When Al0.75Ga0.25N (alloy, wurtzite, P63mc) is measured, the band gap is 5.25 eV (film, 300 K, deep-UV photoluminescence). Calculations on GaAl$_3$N$_4$ (Cm) with HSE06 hybrid DFT yield a calculated band-gap energy of 4.89 eV.

With HSE06 hybrid DFT, we obtain for C$_{14}$H$_{20}$O$_8$ (C2) a calculated band-gap energy of 6.36 eV.

Calculations on Li$_2$CaGeO$_4$ (I$\bar{4}$2m) with GW (G₀W₀@r²SCAN) yield a calculated band-gap energy of 7.33 eV.

With HSE06 hybrid DFT, we obtain for ZrOSCl$_6$ (P2$_1$/c) a calculated band-gap energy of 4.45 eV.

Measurements on ZnGeN2 (Pna21) find a band gap of 3.4 eV (beta-NaFeO2-type orthorhombic, powder, UV-vis diffuse reflectance). Calculations on orthorhombic ZnGeN$_2$ with HSE06 hybrid DFT yield a calculated band-gap energy of 3.25 eV.

With HSE06 hybrid DFT, we obtain for mikasaite (Fe$_2$(SO$_4$)$_3$) a calculated band-gap energy of 3.73 eV.

Calculations on Na$_2$MgGeO$_4$ (Pc) with HSE06 hybrid DFT yield a calculated band-gap energy of 5.16 eV.

With r2SCAN meta-GGA, we obtain for BaPtIn (P2$_1$3) a calculated band-gap energy of 0.00 eV.

Calculations on Mn$_{12}$O$_7$F$_{17}$ (P1) with HSE06 hybrid DFT yield a calculated band-gap energy of 1.19 eV.

With HSE06 hybrid DFT, we obtain for C$_{13}$H$_{21}$NO$_2$ (P$\bar{1}$) a calculated band-gap energy of 5.51 eV.

Calculations on NaCd2F5 (Cmcm) with r2SCAN meta-GGA yield a calculated band-gap energy of 4.07 eV.

With HSE06 hybrid DFT, we obtain for Ac$_2$CuNiO$_6$ (Fm$\bar{3}$m) a calculated band-gap energy of 0.00 eV.

With HSE06 hybrid DFT, we obtain for Y3ScSe6 (R-3) a calculated band-gap energy of 2.94 eV.

Calculations on AgRhS$_2$ (R3m) with HSE06 hybrid DFT yield a calculated band-gap energy of 1.60 eV.

With HSE06 hybrid DFT, we obtain for FeSe$_3$O$_9$ (Cc) a calculated band-gap energy of 2.11 eV.

Calculations on Ba$_3$SiO$_5$ (I4/mcm) with GW (G₀W₀@r²SCAN) yield a calculated band-gap energy of 5.73 eV.

With r²SCAN+rVV10, we obtain for Tl$_9$CmTe$_6$ (I4/m) a calculated band-gap energy of 0.66 eV.

With r²SCAN+rVV10, we obtain for Ca$_4$AsCl$_5$ (C2/m) a calculated band-gap energy of 2.01 eV.

With HSE06 hybrid DFT, we obtain for PbCrPa2O8 (Cmmm) a calculated band-gap energy of 0.72 eV.

With HSE06 hybrid DFT, we obtain for C$_3$H$_7$NO$_2$ (P2$_1$2$_1$2$_1$) a calculated band-gap energy of 7.03 eV.

With HSE06 hybrid DFT, we obtain for Na$_2$Cd$_2$OsO$_6$ (C2/m) a calculated band-gap energy of 1.17 eV.

Calculations on Sn$_4$GeS$_5$ (I4) with HSE06 hybrid DFT yield a calculated band-gap energy of 0.70 eV.

With r2SCAN meta-GGA, we obtain for Ir$_3$Zn$_5$ (Cmmm) a calculated band-gap energy of 0.00 eV.

Calculations on Sc$_2$CrPd$_9$ (P4/mmm) with r2SCAN meta-GGA yield a calculated band-gap energy of 0.00 eV.